Simulation summary

| compound | symmetry | case | functional | remark | computed band gap [eV] | measured |
|---|---|---|---|---|---|---|
| Lu2CN2O2 | P63/mmc | - | GGA-PBEsol | - | 3.76 | - |
| orthorhombic barium silicide | - | biaxial ε_∥ = -0.8%, (010) plane | evGW@r²SCAN | - | 1.50 | unstrained BaSi2 (Pnma): band gap 1.24 eV (diffuse reflectance) |
| Cs2KGaF6 | Fm-3m | on the lattice of Rb2KGaF6 | DD-r²SCANH | - | 12.04 | - |
| ZrWS2Te2 | P3m1 | in the TiWS2Te2 lattice | HSE | - | 0.00 | - |
| Ge5Sn3 | P-4m2 | - | HSE | - | 0.00 | - |
| TiHfIr2 | P4/mmm | in the ScHfIr2 lattice | HSE | - | 0.00 | - |
| Nb2WC2 | R3m | - | HSE | - | 0.00 | - |
| ilmenite-type NaNbO3 | R-3 | +2% biaxial strain in the (0001) plane, other dimensions held | PBE0 | - | 6.29 | unstrained NaNbO3 (orthorhombic perovskite, Pbcm): band gap 3.45 eV |
| Mg2Zn2S3Te | P3m1 | in the Cd2Zn2S3Te lattice | r²SCANh | - | 1.12 | - |
| InGa3As2N2 | Pm | - | HSE | - | 0.00 | - |
| ScInN2 | P4/nmm | +0.75% biaxial strain in the (001) plane | LDA | - | 0.41 | - |
| TiCo4Ga | F-43m | in the LuCo4Ga lattice | GGA-PBEsol | doubtful | 0.00 | - |
| Bi2PbSnO6 | R-3 | - | HSE | - | 2.62 | - |
| ScRhPdCd | F-43m | - | GGA-PBEsol | - | 0.00 | - |
| NaZr2SbTe2 | R-3m | - | r²SCAN | - | 0.00 | - |
| VAu5 | P2/m | biaxial ε_∥ = +0.75%, (001) plane | PBEsol+DMFT | - | 0.00 | - |
| disodium peroxide | Immm | - | BLYP | - | 1.72 | - |
| In3GaSe2S2 | R3m | 4.5 GPa | HSE06+D3(BJ) | - | 1.55 | - |
| CSi4 | I-4m2 | - | HSE | - | 0.00 | Si0.8C0.2 (alloy, amorphous): band gap 2.0 eV (film, plasma-deposited from SiH4 and C2H4) |
| NiSe2 | P-3m1 | - | HSE12s | - | 0.00 | - |
| LaPt3Al2 | P6/mmm | strained +6.75% in shear between [0001] and [11-20] | HSE | - | 0.00 | - |
| KNaO | P4/nmm | - | AM05 | - | 2.37 | - |
| RbMgInF4 | I4mm | - | HSE12 | - | 4.43 | - |
| OsSi4P4 | P1 | - | GGA-PBEsol | - | 1.29 | - |